When monoclinic Ca3SiO (space group C2/c) is calculated with DFT-HSE06, the calculated least direct gap is 1.23 eV. In experiments on Ca3SiO (Pnma), the band gap is 0.87 eV (powder, diffuse reflectance).

When tetragonal TiHg2 (space group I4/mmm) is calculated with DFT-r2SCAN, the largest atomic moment is 1.14 μB, the magnetisation is 0.00 T, the size of the spin polarisation at Fermi level is 0.00 % and the lead of parallel spins over the best other order is -4 meV per magnetic atom.

When rhombohedral (NH4)6Tl3Mg8RuF27 (space group R3) (spin polarisation off) is calculated with DFT-HSE06, the calculated least direct gap is 4.24 eV and the density is 4.10 g/cm³.

When a tetragonal Zn3GaO4(112) slab (space group I-42m) is calculated with DFT-r2SCAN, the surface energy is 0.60 J/m².

We ran DFT-r2SCAN on a rhombohedral ZnAlAsS(11-20) slab (space group R3m) and found that its ionization potential is 5.74 eV.

We ran DFT-r2SCAN on PdPtIn2 (space group Fm-3m) and found that its shear modulus is 32 GPa and its Young's modulus is 89 GPa.

When tetragonal Hg2InGaAl2S8 (space group P-4) is calculated with HSE06+D3, the volume is 22.3 Å³ per atom.

We ran DFT-r2SCAN on monoclinic Pd3Cu22Ag2Au9 (space group C2/m) and found that its net moment is 0.00 μB per atom.

When hexagonal Be2AlCN (space group P63/mmc) is calculated with HSE06 with spin-orbit coupling where it matters, at 300 K, the density-of-states mass of the holes in HSE06 is 0.52 mₑ.

When monoclinic Pd11Ag24Bi (space group Cm) is calculated with DFT-r2SCAN, the bulk modulus is 121 GPa.

When trigonal HfTaMoO6 (space group P-31c) is calculated with r²SCAN+U+rVV10, the energy of formation is -3.04 eV per atom.

We ran r²SCAN+rVV10 on monoclinic CaGeAs (space group P21/c) and found that its shear modulus is 33 GPa and its Young's modulus is 81 GPa.